Q: What does HSE06 give for rhombohedral Au2SbSn [No. 160] (remark: doubtful: it includes the strain energy of another functional's geometry)?
A: The energy of formation is 0.0 eV per atom.

Task: estimate the HSEsol result for monoclinic PbS4Sn2Zn [No. 8].
Answer: calculated smallest direct gap 1.502 eV, hole mass (harmonic mean over directions) 0.430 m_e, shear modulus (Hill average) 18.10 GPa, Young's modulus (Hill average) 46.05 GPa, Poisson's ratio (Hill average) 0.272 and longitudinal speed of sound in a polycrystal 3.257 km/s

Q: What does PET-MAD-S 1.6 (machine-learned potential) give for Ta2W2Ti [C2/m]?
A: The energy of formation is 0.0 eV per atom.

Task: estimate the PBEsol result for ScAu4 [C2/m].
Answer: volume 17 Å³ per atom

Task: estimate the PBEsol result for MgCdSn2P2As2 [P1] (+3% uniaxial strain along [100]).
Answer: energy relative to the unstrained cell 3.380 meV/atom and uniaxial stress, positive in tension 1.429 GPa

Q: What does r²SCAN+D4 give for triclinic AlCCl4CuO [No. 2] (+1% uniaxial strain along [100])?
A: The volume is 23 Å³ per atom.
In experiments on unstrained AlCCl4CuO (P-1), the volume is 24.41 Å³/atom (298 K, diffraction).

Task: estimate the TM result for tetragonal BaFNaS [No. 129] (+3.6% uniaxial strain along [001]).
Answer: energy relative to the unstrained cell 3.324 meV/atom and uniaxial stress, positive in tension 1.553 GPa

Q: What does optB88-vdW give for monoclinic P4W [No. 15]?
A: The density of states within about 0.2 eV of the Fermi level is 0.115 states/eV per atom.

Q: What does PBEsol give for monoclinic Al2Cu2O3S [No. 8]?
A: The lowest optical phonon at the zone centre (negative if imaginary) is 82.42 cm⁻¹.

Task: estimate the r2SCAN result for cubic Au4In7Sb [No. 215].
Answer: volume 24 Å³ per atom

Q: What does HSE06 give for NbPdAl [P63/mmc]?
A: The calculated band gap is 0.0 eV.

Q: What does r2SCAN give for tetragonal ordered CdS0.5Se0.5 [No. 141] (-0.75% biaxial strain in the (001) plane) (remark: without LO-TO splitting)?
A: The top optical phonon is 237 cm⁻¹.